Calculated properties

## trigonal TlMgInCl6 [P312, no. 149]
r²SCAN results
directionally averaged hole effective mass (harmonic mean): 0.816 m0

## hexagonal NaBeP [P-6m2, no. 187]
r²SCAN results
CBM effective mass: 0.40 m0

## tetragonal CuHg2GaSe4 [I-4, no. 82]
GGA-PBEsol results
compression modulus: 60 GPa

## CaZn4Se4Te [Imm2]
HSE results
computed band gap: 2.0 eV

## Pd4Se3S5 [P3m1]
mBEEF results
remark: doubtful: it includes the strain energy of another functional's geometry
E_form: -0.2 eV/atom

## orthorhombic Hf2AlN3 [Immm, no. 71]
HSE results
E_form: -1.4 eV/atom

## tetragonal Nb2MoZn [P4/mmm, no. 123], uniaxial ε_[110] = -2.25%, ε_⊥ = 0
PET-OMat-S (machine-learned potential) results
remark: without LO-TO splitting
highest optical phonon frequency at Γ: 245 1/cm

## cubic Dy2CuAu [Fm-3m, no. 225]
r²SCAN results
E_form: -0.3 eV/atom

## tetragonal LaNi2Si2 [I4/mmm, no. 139]
r²SCAN results
density of states within about 0.2 eV of the Fermi energy: 0.736 states/eV per atom

## HfPtS4 [P-3m1], +2% biaxial strain in the (0001) plane
rVV10 results
remark: without LO-TO splitting
highest optical phonon frequency at Γ: 313 1/cm

## orthorhombic Ba2Y2AsP [Imma, no. 74]
GGA-PBEsol results
mean atomic volume: 34 Å3/atom

## tetragonal Ti3RhPt2 [P4/mmm, no. 123]
r²SCAN results
remark: doubtful
c-axis Drude plasma frequency: 5.905 eV

## monoclinic Mg2HgN2 [C2/m, no. 12]
TASK results
computed band gap: 1.9 eV

## cubic ScAgCuZn [F-43m, no. 216]
HSEsol results
mean atomic volume: 16 Å3/atom

## trigonal Co2AgAl [P3m1, no. 156], -1% [1-100] uniaxial strain
PBEsol+DMFT results
largest screened d-shell local moment in the paramagnetic phase: 1.281 Bohr magnetons
largest instantaneous d-electron local moment: 1.776 Bohr magnetons
quasiparticle mass enhancement: 3.060

## rutile MoO2 [P4_2/mnm, no. 136], applied [110]–[001] shear of +3.6%
r²SCAN results
remark: without LO-TO splitting
highest optical phonon frequency at Γ: 604 1/cm
expt.: MoO2 (monoclinic, P21/c): highest zone-centre phonon = 740 cm⁻¹ (film, Raman spectroscopy)

## monoclinic MgCdSeTe [Cc, no. 9]
GGA-PBEsol results
CBM effective mass: 0.13 m0

## rhombohedral TaS2 [R-3m, no. 166]
optB86b-vdW results
mean atomic volume: 20 Å3/atom
expt.: TaS2 (Fmm2): volume = 35.06 Å³/atom (diffraction)

## trigonal YbCd2Sb2 [P-3m1, no. 164]
PBEsol+SOC results
density of states within about 0.2 eV of the Fermi energy: 0.053 states/eV per atom

## monoclinic Be3ZnAt8 [C2, no. 5]
r2SCAN+D3(BJ) results
CBM effective mass: 0.59 m0

## orthorhombic HfTaNbC2 [Imm2, no. 44]
GGA-PBEsol results
θ_D from elastic constants: 482.9 K

## wurtzite CdSe [P6_3mc, no. 186], (10-10)-plane biaxial strain: -2%
PET-OMat-S (machine-learned potential) results
lowest optical phonon frequency at Γ (imaginary shown as negative): 33.49 1/cm

## rhombohedral SrMgSe2 [R-3m, no. 166], (0001)-plane biaxial strain: +1%
r²SCAN results
strain-induced change in total energy: 1.531 meV atom⁻¹
mean biaxial stress (tension positive): 1.008 GPa

## HfTaTi2N4 [Cmmm]
PET-OMAD-S (machine-learned potential) results
lowest optical phonon frequency at Γ (imaginary shown as negative): -101.2 1/cm

## rhombohedral Hf2FeZn3 [R-3m, no. 166]
MACE-MPA-0 (machine-learned potential) results
Hill-averaged shear modulus G_H: 54.87 GPa
Young's modulus E in the Hill approximation: 141.8 GPa
stiffness matrix element C11: 175.9 GPa
stiffness matrix element C12: 96.33 GPa
stiffness matrix element C13: 70.56 GPa
stiffness matrix element C33: 198.4 GPa

## orthorhombic Pd3MgO6 [Cmmm, no. 65]
r2SCAN+rVV10 results
computed band gap: 0.5 eV

## tetragonal Ba2Ca6ZnAg3 [I4mm, no. 107]
HSE results
computed band gap: 0.0 eV

## RaSr2Se3 [P-3m1], +2% biaxial strain in the (11-20) plane, other dimensions held
GGA-PBEsol results
static relative permittivity: 13

## SrO2 [Cmcm], -2% uniaxial strain along [100]
GGA-PBEsol results
lowest optical phonon frequency at Γ (imaginary shown as negative): 98.32 1/cm
mean electronic dielectric constant ε_∞: 2.871
static refractive index n(0) averaged over directions: 1.694

## trigonal ZnSc2GeO6 [P-3m1, no. 164]
r2SCAN+D3(BJ) results
E_form: -2.4 eV/atom

## tetragonal BiTeO [I4/mmm, no. 139], at the lattice parameters of BiSeO
GGA-PBEsol results
average distance from each atom to its closest neighbor: 2.425 Å
average distance from the Te site to the atoms in its nearest-neighbour shell: 2.621 Å

## monoclinic K2TeS3 [Cc, no. 9]
GGA-PBEsol results
cell length a: 7.487 Å
cell parameter along the b axis: 13.08 Å
c lattice constant: 7.715 Å
mass density: 2.780 g/cm^3
average distance from each atom to its closest neighbor: 2.630 Å
conventional unit cell angle β: 107.2 deg